We ran r²SCAN on Nb5AlP2 (I4/mcm, No. 140) and found that its resistivity at 300 K is 34.0 μΩ cm. We ran r²SCAN on Pr3Cu4Sn4 (Immm, No. 71) and found that its resistivity at 300 K is 26.0 μΩ cm. When CuSi (Immm) is calculated with r²SCAN, the resistivity at 300 K is 7.4 μΩ cm. When Ti3ZnO (Cmcm, No. 63) is calculated with r²SCAN, the resistivity at 300 K is 45.0 μΩ cm. When ScZrSnC (P63mc) is calculated with r²SCAN, the resistivity at 300 K is 18.0 μΩ cm. In the lab, Mn3PtN (Pm-3m) shows a resistivity of 109 μΩ cm (film, 5 nm, 295 K, DC four-point probe). When antiperovskite Mn3PtN (Pm-3m, No. 221) is calculated with GGA-PBEsol, the resistivity at 300 K is 120.0 μΩ cm. We ran r²SCAN on BaNiGe (Pnma, No. 62) and found that its resistivity at 300 K is 130.0 μΩ cm. We ran PBEsol+SOC on C40 HfSn2 and found that its resistivity at 300 K is 20.0 μΩ cm. We ran PBEsol+SOC on Hf2NbTe2 (I4/mmm, No. 139) and found that its resistivity at 300 K is 31.0 μΩ cm. Experiment gives ScSi (Cmcm) a resistivity of 30 μΩ cm (293 K). When CrB-type ScSi is calculated with r²SCAN, the resistivity at 300 K is 18.0 μΩ cm. We ran GGA-PBEsol on FeCo4 (I4/m, No. 87) and found that its resistivity at 300 K is 3.4 μΩ cm. When Tb3SiBr3 (I4132) is calculated with r²SCAN, the resistivity at 300 K is 88.0 μΩ cm.